Simulation summary

compound & symmetry & system & method & result & expt. \\
\hline
ordered Ga0.25Al0.75N & P3m1, no. 156 & under uniaxial strain of +0.8% in the [0001] direction & PBEsol & energy difference ΔE with respect to the unstrained lattice 0.581 meV atom⁻¹; longitudinal stress in uniaxial tension (+) or compression (−) 2.526 GPa & - \\
AlScLu2O6 & P4/mmm, no. 123 & - & PBEsol & theoretical E_g^dir 2.844 eV & - \\
Li2AuBi & F-43m & - & PBE & volume 19.8 Å3/atom & volume = 18.38 Å³/atom (diffraction) \\
MoSTe & R3m, no. 160 & - & PBE+D3(BJ) & cell parameter a 3.324 Å; lattice parameter c 18.94 Å; crystal density 7.027 g/cm^3; ⟨d_NN⟩ 2.515 Å & - \\